Calculated properties

Task: estimate the evGW0@r2SCAN result for AuCl3 in P21/c.
Answer: computed VBM–CBM gap 3.31 eV

Task: estimate the HSE06 result for ordered Sn₁.₅Ge₁.₅Cl₈ in P1, triclinic (+3% uniaxial strain along [100]).
Answer: computed VBM–CBM gap 2.42 eV

Task: estimate the PBEsol result for SrLaPt₂P₂ in P3̄m1, trigonal (+2% biaxial strain in the (0001) plane, other dimensions held).
Answer: computed VBM–CBM gap 0.00 eV

Q: What does r²SCAN give for NaLa₂TaO₆ in P2₁/c, monoclinic (-1.5% biaxial strain in the (001) plane, other dimensions held)?
A: The computed VBM–CBM gap is 4.58 eV.

Task: estimate the HSE03 result for Zr2Ir2GaAl in P-6m2.
Answer: computed VBM–CBM gap 0.00 eV

Task: estimate the HSE06 result for InGaZnO₄ in R3m, rhombohedral.
Answer: computed VBM–CBM gap 3.01 eV
Measurements on InGaZnO4 (R-3m) find a band gap of 3.27 eV (powder, optical gap).

Q: What does HSE06 give for CsGaTe2 in Ama2 (+0.75% shear strain between [100] and [001])?
A: The computed VBM–CBM gap is 2.29 eV.

Q: What does PBEsol give for ordered Sn₀.₁₂₅Ge₀.₁₂₅Si₀.₇₅ in I4̄, tetragonal (-1.2% biaxial strain in the (100) plane)?
A: The computed VBM–CBM gap is 0.28 eV.